Simulation summary

compound & space group & case & measured & theory & remark & result \\
\hline
In$_{5}$Y$_{2}$Ge & No. 47 & - & - & r2SCAN meta-GGA & - & magnetization M 0.00 μB/atom \\
CaNH & No. 160 & gap: HSE06, wavelength: 589, thickness: 500 & - & r2SCAN with independent particles and HSE06's gap, where absorption reaches 1 per μm & by direct transitions alone, 0.88 eV above the indirect gap & photon energy at which the absorption coefficient reaches 1 μm⁻¹ 3.98 eV \\
NiSi2P3 & I-4m2 & - & - & r2SCAN meta-GGA & - & calculated E$_{g}$ 0.00 eV \\
Cd$_{2}$PdLa & No. 63 & - & - & DFT (PBEsol) & - & maximum-to-minimum directional resistivity ratio 2.69; phonon-limited resistivity along the most conductive direction at room temperature 18.85 micro-ohm cm; resistivity of a square wire of width 8 nm at room temperature 30.7 micro-ohm cm; Drude transport lifetime τ$_{tr}$ at room temperature 13.9 fs; DFT-PBEsol intraband plasma frequency 3.49 eV; ρ$_{ph}$(77 K) from Ziman's resistivity formula 5.98 micro-ohm cm \\
V2O5 & C2 & - & - & r2SCAN+rVV10 & - & magnetization M 0.00 μB/atom \\
WP & No. 109 & - & WP (Pnma): volume = 14.39 Å³/atom (diffraction) & DFT (PBEsol) & - & atomic volume 14.3 A^3/atom \\
Cs$_{2}$Na$_{3}$C$_{2}$N$_{7}$ & No. 69 & - & - & r2SCAN, of the electrons alone, at long wavelengths & - & index of refraction 1.610; optical birefringence 0.133 \\
La2MgO4 & P42/ncm & - & - & r2SCAN meta-GGA & - & density ρ 6.30 g/cm^3; energy relative to competing phases 33 meV per atom; cohesive energy (E$_{coh}$) 6.44 eV atom⁻¹ \\